Calculated properties

chalcopyrite AgInS2 [I-42d] by r²SCAN+rVV10 -> modulus of elasticity in shear 13 GPa, Young's modulus E 38 GPa
Bi₃La₄Br [I4/mmm, #139] by r²SCAN+rVV10 -> modulus of elasticity in shear 28 GPa, Young's modulus E 71 GPa
PtIr [R3̄m, #166] by DFT-r2SCAN -> modulus of elasticity in shear 121 GPa, Young's modulus E 323 GPa
rutile tin(IV) oxide [P4₂/mnm, #136] by DFT-r2SCAN -> modulus of elasticity in shear 99 GPa, Young's modulus E 255 GPa; vs experimental value: shear modulus = 101 GPa (single crystal, Voigt-Reuss-Hill average of ultrasonic elastic constants), Young's modulus = 263 GPa (298 K)
FeGa [P4/mmm] by DFT-r2SCAN -> modulus of elasticity in shear 75 GPa, Young's modulus E 191 GPa
ZnPdTi₄ [P4/mmm, #123] by DFT-r2SCAN -> modulus of elasticity in shear 59 GPa, Young's modulus E 155 GPa
Y₃CBi [Cmmm, #65] by DFT-r2SCAN -> modulus of elasticity in shear 46 GPa, Young's modulus E 113 GPa
CuMnTiS4 [Imma] by DFT-r2SCAN -> modulus of elasticity in shear 34 GPa, Young's modulus E 91 GPa